Simulation summary

Crystal & Symmetry & System & Theory & Remark & Result & measured \\
\hline
Ru-Cu-Al compound Ru$_{2}$CuAl$_{3}$ & Amm2 & - & HSE06 & - & Debye characteristic temperature from elastic data 502.2 K & - \\
LiSeSbS & Pm & - & PBEsol & - & Hill shear modulus 14.79 GPa; Young's modulus (Voigt–Reuss–Hill average) 39.45 GPa; ν (Hill average) 0.334; polycrystalline P-wave velocity 3.622 km/s; speed of sound (shear waves, polycrystal) 1.810 km/s; Debye characteristic temperature from elastic data 215.6 K & - \\
Ni-Au-Sn compound Ni$_{4}$AuSn$_{3}$ & P4/mmm & - & HSE12s+SOC & - & calculated bandgap 0.00 eV & - \\
Ti-Mo compound TiMo$_{3}$ & Fm$\bar{3}$m & - & HSE06 & - & atomic volume 15.3 Å3/atom & - \\
chalcostibite CuSbS$_{2}$ & Pnma & uniaxial ε_[100] = +3.6%, ε$_{⊥}$ = 0 & PET-OMat-S (machine-learned potential) & without LO-TO splitting & highest Γ-point phonon frequency 316 1/cm & CuSbS2 (orthorhombic chalcostibite, Pnma): highest zone-centre phonon = 332 cm⁻¹ (film, Raman spectroscopy) \\
HfNiCuIn & F-43m & -3% biaxial strain in the (001) plane, other dimensions held & HSE06 & - & density of states N(E) averaged over approximately E$_{F}$ ± 0.2 eV 0.275 states/eV per atom; average electron speed at the Fermi level 5.716 10⁵ m/s; energy difference ΔE with respect to the unstrained lattice 29.58 meV atom⁻¹; mean in-plane normal stress in the tension-positive convention -10.85 GPa & - \\
Ta-W-Ti compound Ta$_{4}$WTi & P4/mmm & - & PET-MAD-S 1.6 (machine-learned potential) & - & Hill shear modulus 35.20 GPa; Young's modulus (Voigt–Reuss–Hill average) 97.65 GPa; C$_{11}$ 179.0 GPa; C$_{12}$ 134.0 GPa; C$_{13}$ 133.2 GPa; C$_{33}$ 150.6 GPa & - \\
CaAuLiGe2 & I-4m2 & - & PET-OMat-S (machine-learned potential) & - & B$_{0}$ 61 GPa & - \\
mercury gallium sulfide HgGaS$_{2}$ & I4/mcm & with the lattice vectors of InGaS$_{2}$ & PET-OMAD-S (machine-learned potential) & without LO-TO splitting & highest Γ-point phonon frequency 342 1/cm & - \\
titanium ruthenium aluminum nitride Ti$_{3}$RuAl$_{2}$N$_{2}$ & P3m1 & - & PBEsol & - & heat of formation -0.93 eV atom⁻¹ & - \\
BaZrF6 & Cmme & +3% biaxial strain in the (001) plane & PBEsol & without LO-TO splitting & highest Γ-point phonon frequency 544 1/cm & - \\
KBe4As3 & P4/mmm & - & GAM & - & Hill shear modulus 25.55 GPa; Young's modulus (Voigt–Reuss–Hill average) 64.11 GPa; C$_{11}$ 133.4 GPa; C$_{12}$ -3.43 GPa; C$_{13}$ 18.22 GPa & - \\
Cd4MgTe5 & Imm2 & - & PBEsol & doubtful & average electronic part of the relative permittivity 8.050; directionally averaged lattice thermal conductivity κ$_{L}$ at 300 K 4.096 W m-1 K-1; isotopically pure lattice thermal conductivity κ$_{pure}$ at 300 K, averaged over x, y and z 4.148 W m-1 K-1; mean long-wavelength refractive index 2.837 & - \\
Cu2CdSnSSe3 & Cm & - & PBEsol & - & B$_{0}$ 65 GPa & - \\
BiSb$_{3}$S$_{4}$Te$_{2}$ & Pm & - & r2SCAN+D3(BJ) & - & electron effective mass m* 0.21 m0 & - \\
zirconium titanium niobium nitride ZrTi$_{4}$NbN$_{6}$ & P3m1 & - & HSE12 & - & atomic volume 9.9 Å3/atom & - \\
Sr3Cr2O6 & I4/mmm & - & HSE06 & - & largest on-site spin moment 2.471 μB & - \\
Pt7Ni & Fm-3m & +2% biaxial strain in the (001) plane, other dimensions held & r²SCAN & without LO-TO splitting & highest Γ-point phonon frequency 187 1/cm & - \\
hafnium ruthenium titanium oxide HfRu$_{2}$TiO$_{8}$ & Cmm2 & - & PBEsol & - & atomic volume 10.8 Å3/atom & - \\
titanium molybdenum aluminum carbide TiMo$_{4}$AlC$_{2}$ & P$\bar{6}$m2 & - & PBEsol & without LO-TO splitting & highest Γ-point phonon frequency 669 1/cm & - \\
lanthanum palladium copper germanide La$_{2}$PdCuGe$_{2}$ & P$\bar{6}$m2 & at 6 GPa & rev-vdW-DF2 & - & atomic volume 21.5 Å3/atom & - \\
zinc titanium nitride ZnTiN$_{2}$ & I$\bar{4}$2d & - & optB88-vdW & - & electron effective mass m* 0.75 m0 & - \\
Zr-Ta-Mo compound Zr$_{2}$TaMo$_{3}$ & P2/m & - & PBEsol & without LO-TO splitting & highest Γ-point phonon frequency 210 1/cm & - \\
rock-salt NbC & Fm$\bar{3}$m & biaxial ε$_{∥}$ = +1%, (110) plane & PBEsol+DMFT & - & largest screened d-shell local moment in the paramagnetic phase 0.063 μB; largest instantaneous d-shell moment m$_{inst}$ 1.654 μB; m*/m$_{band}$ 1.061 & - \\